Simulation summary

Task: estimate the DFT-PBEsol result for Sn2RuIrCa in I-4m2.
Answer: density of states within about 0.2 eV of the Fermi level 0.563 states/eV per atom, shear modulus (Hill average) 30.33 GPa, Young's modulus (Hill average) 82.81 GPa, elastic constant C11 138.5 GPa, elastic constant C12 78.26 GPa and elastic constant C13 83.03 GPa

Q: What does DFT-PBEsol give for CsNaO2Cl in Cm?
A: The volume is 22.5 Å³/atom.

Q: What does DFT-PBEsol give for Al3Nb2 in Fdd2?
A: The density of states within about 0.2 eV of the Fermi level is 0.588 states/eV per atom.

Q: What does DFT-PBEsol give for Mg3ZnCd in Imm2 (at 2 GPa)?
A: The lowest optical phonon at the zone centre (negative if imaginary) is 50.80 cm⁻¹.

Task: estimate the MACE-MPA-0 (machine-learned potential) result for Eu3Mg2Cu2P4 in P-3m1 (on the lattice of Ba3Mg2Cu2P4) (remark: without LO-TO splitting).
Answer: top optical phonon 280 cm-1

Q: What does DFT-PBEsol give for Al3Rh2Mn in P4/mmm (biaxially strained by +1.5% in the (001) plane)?
A: The net moment is 0.26 μB/atom.

Task: estimate the hybrid DFT (HSE06) result for In3Al2NAs4 in Cm.
Answer: energy of formation -0.36 eV/atom

Task: estimate the RS-DDH result for SrCaNBr in R3m.
Answer: computed band gap 3.60 eV

Task: estimate the DFT (r2SCAN) result for Na4Au2PBi in Amm2 (remark: without LO-TO splitting).
Answer: top optical phonon 314 cm-1

Task: estimate the PET-MAD-S 1.6 (machine-learned potential) result for HfNb2N in P4/nmm (+1% biaxial strain in the (001) plane).
Answer: volume 15.1 Å³/atom

Task: estimate the DFT-PBEsol result for Si4GeSn3 in Cmm2 (biaxially strained by +3% in the (001) plane).
Answer: density of states within about 0.2 eV of the Fermi level 0.044 states/eV per atom, energy relative to the unstrained cell 14.41 meV/atom and mean in-plane stress, positive in tension 2.924 GPa

Task: estimate the DFT-PBEsol result for VTi2Si6 in C222.
Answer: bulk modulus 165 GPa

Task: estimate the MS1 result for Ti7InN2 in Fm-3m.
Answer: computed band gap 0.00 eV

Task: estimate the DFT-PBEsol result for B2 CuY.
Answer: highest zone-centre vibration of the computed cell 166.3 cm⁻¹, Poisson's ratio (Hill average) 0.289, longitudinal speed of sound in a polycrystal 4.521 km/s, transverse speed of sound in a polycrystal 2.464 km/s and elastic Debye temperature 301.1 K
When it is measured, the Poisson's ratio is 0.3 (from measured elastic constants). When CuY (Pnma) is measured, the Debye temperature is 260 K (calorimetric, calorimetry 2-80 K).

Q: What does HSE06+D3(BJ) give for Sn3HfS3Se5 in P3m1?
A: The volume is 23.4 Å³/atom.

Q: What does rVV10 give for Pb2As2STe4 in R3m (remark: doubtful: the gap is so narrow that the bands may be inverted)?
A: The hole mass (harmonic mean over directions) is 0.216 m_e.